CoSO4 (Pnma): theory against experiment

### Néel temperature
| source | value | notes |
|---|---|---|
| measured | 12 K | - |
| r2SCAN+U | 18 K | calculated |

### Formation energy
| source | value | notes |
|---|---|---|
| measured | -867.9 kJ/mol, or -1.499 eV/atom | formation enthalpy, 298 K |
| PBE+U | -1.747 eV/atom | calculated |
| r2SCAN+U | -1.553 eV/atom | calculated |
| r2SCANh | -1.541 eV/atom | calculated |
| r2SCAN+U+rVV10 | -1.53 eV/atom | calculated |

### Curie-Weiss temperature
| source | value | notes |
|---|---|---|
| measured | -24 K | β |
| measured | -52 K | β |
| r2SCAN+U | -26 K | calculated |